When MgAg2PbS4 (space group P-42m, #111) is calculated with r2SCAN meta-GGA, the D(E) averaged from about 0.2 eV below to about 0.2 eV above EF is 0.182 states/eV per atom.
We ran HSE06 hybrid DFT on CsAgCdO2 (space group C2/m, #12) and found that its atomic volume is 21 Å3/atom.
We ran SevenNet-l3i5+D3(BJ) (machine-learned potential) on LaAlCO (space group R-3m, #166) and found that its G_Hill is 65.75 GPa, its Hill-averaged Young's modulus is 168.9 GPa, its elastic stiffness constant C11 is 203.1 GPa, its elastic stiffness constant C12 is 76.91 GPa, its elastic stiffness constant C13 is 97.83 GPa and its elastic stiffness constant C33 is 228.6 GPa.
We ran HSE06 hybrid DFT on Sr2Li3Al4Si (space group P-4m2, #115) and found that its D(E) averaged from about 0.2 eV below to about 0.2 eV above EF is 0.337 states/eV per atom.
We ran PET-OMAD-S (machine-learned potential) on Hf2GaGe3 (space group R-3m) and found that its formation energy per atom is -0.1 eV per atom.
We ran GGA-PBEsol on BeCd3S2Se2 (space group R3m, #160) (cell parameters taken from BeZn3S2Se2) (remark: without LO-TO splitting) and found that its ω_max(Γ) is 680 cm-1.
When MgCdZn2Te4 (space group Cm, #8) is calculated with PBEsol+D3(BJ), the me* is 0.10 m0.
We ran HSE06 hybrid DFT on calcite calcium carbonate (16 GPa) and found that its theoretical Eg is 7.3 eV.
We ran r2SCAN meta-GGA on orthorhombic BaSi2 (space group Pnma) (+1.5% uniaxial strain along [001], other dimensions held) and found that its minimum optical phonon frequency ω_min at the Γ point (imaginary modes negative) is 53.27 cm-1.
When MgAu2Ga (space group P4/mmm, #123) is calculated with r2SCAN meta-GGA, the D(E) averaged from about 0.2 eV below to about 0.2 eV above EF is 0.267 states/eV per atom, the G_Hill is 11.60 GPa, the Hill-averaged Young's modulus is 33.52 GPa, the elastic stiffness constant C11 is 148.6 GPa, the elastic stiffness constant C12 is 66.73 GPa and the elastic stiffness constant C13 is 92.55 GPa.
When Sc2SeTe (space group P63/mmc, #194) is calculated with MACE-MPA-0 (machine-learned potential), the G_Hill is 33.25 GPa, the Hill-averaged Young's modulus is 85.60 GPa, the elastic stiffness constant C11 is 96.21 GPa, the elastic stiffness constant C12 is 35.32 GPa, the elastic stiffness constant C13 is 62.50 GPa and the elastic stiffness constant C33 is 103.6 GPa.
When Ca2AuCu (space group Fm-3m) is calculated with HSE06 hybrid DFT, the minimum optical phonon frequency ω_min at the Γ point (imaginary modes negative) is 53.46 cm-1.
We ran r2SCAN meta-GGA on Pd4Te3Se5 (space group P3m1) and found that its mass per unit volume is 7.590 g/cm³, its avg. NN distance rNN is 2.578 Å, its a is 7.771 Å, its lattice parameter c is 5.034 Å, its avg. distance from Te to its 3 NNs is 2.668 Å and its avg. distance from Se to its 3 NNs is 2.569 Å.
When GeBiSe3 (space group R-3, #148) is calculated with rVV10, the B0 is 31 GPa.
We ran GGA-PBEsol on Au2GeSb (space group R3m, #160) and found that its elastic stiffness constant C13 is 89.52 GPa, its elastic stiffness constant C33 is 139.8 GPa, its elastic stiffness constant C44 is 15.72 GPa, its isotropically averaged Drude plasma energy is 7.025 eV, its Drude ħω_p (ab-plane component) is 6.968 eV and its unscreened plasma frequency along c is 7.137 eV.
When Sr3CaZn2N3Cl3 (space group Cm, #8) is calculated with GGA-PBEsol, the static dielectric constant κ is 12.
We ran HISS on ScZnGa5 (space group P4/mmm, #123) and found that its minimum optical phonon frequency ω_min at the Γ point (imaginary modes negative) is 55.91 cm-1.
When K3AlP2 (space group Ibam) is calculated with r2SCAN+D4, the static dielectric constant κ is 10.
When MgCdZnS3 (space group R3m) is calculated with LMBJ, the directionally averaged hole effective mass (harmonic mean) is 0.742 m0.
When AlTaW4 (space group Cmmm, #65) is calculated with GGA-PBEsol, the D(E) averaged from about 0.2 eV below to about 0.2 eV above EF is 0.906 states/eV per atom, the G_Hill is 79.44 GPa, the Hill-averaged Young's modulus is 215.4 GPa, the VRH Poisson's ratio is 0.355, the polycrystalline P-wave velocity is 4.643 km s⁻¹ and the isotropic aggregate VS is 2.198 km s⁻¹.
When Li2RhO2F (space group P-3m1, #164) is calculated with SOGGA11, the theoretical Eg is 1.7 eV.
When YCrF6 (space group R-3, #148) (under biaxial strain of -4.5% in the (0001) plane) is calculated with PBE0, the minimum optical phonon frequency ω_min at the Γ point (imaginary modes negative) is 77.32 cm-1.
When lanthanum nickel carbide (space group Amm2, #38) is calculated with PET-OMAD-S (machine-learned potential), the G_Hill is 84.88 GPa, the Hill-averaged Young's modulus is 212.4 GPa, the VRH Poisson's ratio is 0.251, the polycrystalline P-wave velocity is 6.138 km s⁻¹, the isotropic aggregate VS is 3.537 km s⁻¹ and the Debye temperature from elastic constants is 490.4 K. Experiment gives it a Debye temperature of 445 K (orthorhombic Amm2, calorimetric, low-temperature specific heat).
We ran r2SCAN-L on Y2ZnSb (space group Amm2, #38) and found that its D(E) averaged from about 0.2 eV below to about 0.2 eV above EF is 0.712 states/eV per atom and its avg. Fermi velocity vF is 3.257 10⁵ m/s.